Compound & Symmetry & Method & Volume per atom [A^3/atom] & experimental value \\
\hline
Rb$_{2}$NaTlI$_{6}$ & #225 & r2SCAN+rVV10 & 43.4 & - \\
Li$_{2}$Ni$_{2}$TiO$_{5}$ & #12 & r2SCAN+U & 8.8 & - \\
MgIrPt$_{6}$ & #225 & r²SCAN & 15.0 & - \\
K$_{3}$Nb$_{2}$Cl$_{15}$ & #5 & r2SCAN+rVV10 & 28.4 & - \\
NiInO$_{3}$ & #146 & r2SCAN+U & 10.6 & - \\
V$_{2}$CrB$_{6}$ & #191 & PBEsol & 7.6 & - \\
cubic KCdF$_{3}$ & #221 & vdW-DF3-opt2 & 17.0 & KCdF3 (Pnma): volume 16.13 Å³/atom (diffraction) \\
InAlF4 & C2/c & r2SCAN+rVV10 & 13.1 & - \\
PtCdGe & #216 & r²SCAN & 19.8 & - \\
Ca$_{2}$HfS$_{4}$ & #65 & r2SCAN+rVV10 & 24.5 & - \\
CdSb$_{2}$Br$_{2}$ & #164 & r2SCAN+D4 & 32.7 & - \\
LuTeI & #59 & r2SCAN+rVV10 & 36.2 & - \\
ordered Na$_{0.5}$Li$_{0.5}$MgCl$_{3}$ & #146 & r²SCAN & 21.1 & - \\
PbAcCuS3 & Cmcm & r²SCAN & 24.9 & - \\
TlRhO$_{3}$ & #161 & r²SCAN & 11.7 & - \\
wurtzite CuH & - & r²SCAN & 7.8 & volume 8.36 Å³/atom (diffraction) \\
Cs$_{2}$SrH$_{2}$F$_{2}$ & #139 & r2SCAN+rVV10 & 23.6 & - \\
AlVO4 & P-1 & r²SCAN & 14.4 & - \\
Ra$_{2}$H$_{3}$Br & #164 & r²SCAN & 24.1 & - \\
Rb$_{2}$HgSe$_{2}$ & #55 & r2SCAN+rVV10 & 35.4 & - \\
PdPt2In3 & Cmmm & r2SCAN+rVV10 & 20.2 & - \\
NaAlI4 & P212121 & r2SCAN+rVV10 & 38.8 & NaAlI4 (Pnma): volume 41.29 Å³/atom (diffraction) \\
Na$_{3}$Sr$_{3}$GaP$_{4}$ & #186 & r²SCAN & 25.5 & volume 25.49 Å³/atom (diffraction) \\
YGe$_{3}$ & #63 & r²SCAN & 20.7 & - \\